Simulation summary

| formula | space group | case | expt. | functional | remark | result |
|---|---|---|---|---|---|---|
| NiIrV2Si2 | R3m | - | - | PET-OMat-S (machine-learned potential) | without LO-TO splitting | highest optical phonon frequency at Γ 314 cm⁻¹ |
| Ni5Mg2B2Ge | P4/mbm | - | - | GGA-PBE | - | lattice constant a 8.711 Å; length of lattice vector c 2.943 Å |
| kappa-Al2O3 | - | (010) plane strained biaxially by +2.4%, remaining dimensions unchanged | unstrained Al2O3 (R-3c): band gap = 8.8 eV | r²SCAN | - | theoretical Eg^dir 5.508 eV |
| TaTiGe2Si2 | F222 | +0.8% biaxial strain parallel to (001) | - | DFT-LDA | - | electronic density of states near the Fermi level (within about 0.2 eV) 0.285 states/eV per atom; energy difference ΔE with respect to the unstrained lattice 1.879 meV per atom; mean biaxial stress (tension positive) 2.503 GPa |
| Au2Ag3Pd3In2 | Pm | Pm order with 42% unlike pairs | - | GGA-PBEsol | - | electronic density of states near the Fermi level (within about 0.2 eV) 0.316 states/eV per atom; energy measured from that of the Pm ordering with an unlike-pair fraction of 67% -35.15 meV per atom |
| CrK2RbO3 | C2/m | - | - | PBE+U | - | formation energy from the elements -1.73 eV atom⁻¹ |
| Cu3Al | Pmmn | - | - | WC | - | electronic density of states near the Fermi level (within about 0.2 eV) 0.316 states/eV per atom |
| diamond (C) | - | ε_[110] = -1%, uniaxial | unstrained C (diamond, Fd-3m): band gap = 5.5 eV (bulk) | GW (G0W0 from PBE) | - | theoretical energy gap 5.32 eV |
| HgZnS2 | P3m1 | +0.5% biaxial strain in the (10-10) plane | - | Stillinger-Weber (force field) | without LO-TO splitting | highest optical phonon frequency at Γ 447 cm⁻¹ |
| IrSi | P213 | - | IrSi (Pnma): volume = 13.99 Å³/atom (diffraction) | PET-OMat-S (machine-learned potential) | - | mean atomic volume 13.6 Å3/atom |
| Pd2GaSb | Pmn21 | - | - | PET-MAD-S 1.6 (machine-learned potential) | without LO-TO splitting | highest optical phonon frequency at Γ 200 cm⁻¹ |
| MgZrF6 | Fm-3m | at 20 GPa | - | HSE06@PBE | - | theoretical Eg^dir 10.14 eV |
| B2NP | Pmm2 | at p = 1.5 GPa | - | rev-vdW-DF2 | doubtful | reciprocal of the direction-averaged inverse hole effective mass 0.477 m₀ |
| CoCrBr4 | Cmmm | - | - | GGA-PBE | - | electronic density of states near the Fermi level (within about 0.2 eV) 0.723 states/eV per atom; spin polarization ratio near the Fermi energy 99.94 %; largest local magnetic moment (spin contribution) 3.016 μ_B |
| Au3NaS2 | C2/m | at p = 1.5 GPa | - | HSE06@PBE | - | theoretical Eg^dir 1.876 eV |
| tetragonal ZrO2 | - | at p = 2.5 GPa | - | GGA-PBEsol | - | lowest q = 0 optical phonon frequency ν_opt (minus sign if imaginary) 134.4 cm⁻¹ |